Q: What does PBEsol give for CGe6Si3 [I-4m2]?
A: The DOS near EF (about ±0.4 eV) is 0.097 states/eV per atom.

Task: estimate the HSE06 result for a neutral Mg-on-Pt antisite in Mg2Pt6B [Fm-3m] (36-atom cell).
Answer: DOS near EF (about ±0.4 eV) 0.234 states/eV per atom

Q: What does LDA give for AuBa2Cu3P8 [C2] (remark: doubtful: it includes the strain energy of another functional's geometry)?
A: The energy relative to the composition-weighted average of BaAu2P4 and BaCu2P4 in their Fddd forms is 0.763 meV/atom.

Task: estimate the r2SCAN result for Co2Cu4AgAl [Pmm2].
Answer: volume per atom 12.5 A^3/atom

Q: What does HSEsol give for Al on the Si site (Al_Si) (next to 6 Sc and 3 Zr) in ScSiZr [P31m] (substituted fraction x = 1/18)?
A: The DOS near EF (about ±0.4 eV) is 0.735 states/eV per atom.

Q: What does r2SCAN give for Al3Ga2O8 [C2/m]?
A: The volume per atom is 9.7 A^3/atom.

Q: What does r2SCAN+SOC give for Mg4YCu2 [R-3m] (remark: doubtful: it includes the strain energy of another functional's geometry)?
A: The formation energy is -0.09 eV atom⁻¹.

Q: What does r2SCAN give for Bi on the Cd site (Bi_Cd) in cinnabar-phase CdTe (substituted fraction x = 1/12)?
A: The theoretical electronic gap between occupied and empty levels is 0.000 eV.

Q: What does HISS give for a (001)-oriented surface of Rb [I4/mmm] (film thickness 21.3 Å)?
A: The theoretical bandgap is 0.00 eV.
In experiments on bulk Rb (Im-3m), the band gap is 0 eV (a metal, no gap).

Task: estimate the r2SCAN+SOC result for a (100)-oriented surface of Nb2S [C2/m] (film thickness 20.4 Å).
Answer: theoretical bandgap 0.00 eV

Q: What does HSE06+D3 give for an ultrathin sheet of FGaS [Pnnm] (2L)?
A: The VBM depth below vacuum is 9.45 eV.

Task: estimate the rVV10 result for a (100) film of LaIrAl3 (about 9 Å thick, with In for the outermost Al).
Answer: workfunction 4.09 eV

Task: estimate the MS0 result for the (0001) surface of Cs3Bi2Cl9 [P321] (9.4 Å film).
Answer: theoretical minimum direct energy gap 3.545 eV
As measured, bulk Cs3Bi2Cl9 (Pnma) has a smallest direct gap of 4.42 eV (295 K, continuum onset).

Task: estimate the PBEsol result for a (101)-oriented surface of Au3Ca2Sr [P4/mmm] (film thickness 13.8 Å).
Answer: DOS near EF (about ±0.2 eV) 0.671 states/eV per atom

Q: What does PBEsol give for Pd8AgZn2 [C2/m]?
A: The DOS near EF (about ±0.4 eV) is 0.818 states/eV per atom, the Voigt–Reuss–Hill shear modulus is 55.14 GPa, the Hill Young's modulus EH is 150.1 GPa, the isotropic Poisson ratio (VRH) is 0.361, the longitudinal sound velocity vl (polycrystalline) is 4.717 km s⁻¹ and the isotropic aggregate VS is 2.202 km s⁻¹.

Task: estimate the GW (G0W0 from r2SCAN) result for monoclinic InO4V [C2/m].
Answer: theoretical maximum gap around the Fermi energy 5.444 eV and theoretical electronic gap between occupied and empty levels 5.444 eV

Q: What does HSE06 give for Sn on the Co site (Sn_Co) in Co2Ta [Fd-3m] (substituted fraction x = 1/16)?
A: The DOS near EF (about ±0.4 eV) is 0.491 states/eV per atom, the spin polarization around the Fermi energy is 25.99 %, the total spin magnetic moment of the cell is 32.42 μB and the maximum spin magnetic moment on a single atom is 2.219 μB.

Q: What does r2SCAN give for a neutral Ir vacancy (V_Ir) (site 1 of 3) in AlGe3Ir4Sr2 [P-4m2] (30-atom supercell)?
A: The mean outward NN displacement Δr around the defect is -0.078 Å and the maximum host-atom displacement is 0.100 Å.

Q: What does PBEsol give for the (100) surface of Zr2TiSi2 [P4/mbm] (3.4 Å film)?
A: The workfunction is 3.71 eV.

Task: estimate the HSE06 result for a neutral Cu vacancy (V_Cu) in Cu3SbSe4 [P-43m] (32-atom supercell, referenced to the pure elements) (remark: doubtful: it includes the strain energy of another functional's geometry).
Answer: E_form 1.06 eV

Task: estimate the PBEsol result for a (110)-oriented surface of Al2CrIr [Fm-3m] (film thickness 8.5 Å).
Answer: workfunction 4.81 eV

Task: estimate the MGGAC result for neutral antisite In on the Si sublattice (In_Si) in Ca5InSi2 [Fmmm] (32-atom supercell) (remark: doubtful: the average over energy may be far from the value at the Fermi level itself, and can even change the other way).
Answer: DOS near EF (about ±0.4 eV) 0.552 states/eV per atom

Q: What does PBEsol give for the (11-20) surface of ScCrAs2 [R-3m] (5.6 Å film)?
A: The average nearest-neighbor distance is 2.504 Å, the slab thickness between the outermost nuclei is 4.003 Å and the shortest interatomic distance is 2.421 Å.

Task: estimate the PBEsol result for a (101)-oriented surface of Ag5Cu2 [I4/mmm] (film thickness 11.3 Å).
Answer: workfunction 4.42 eV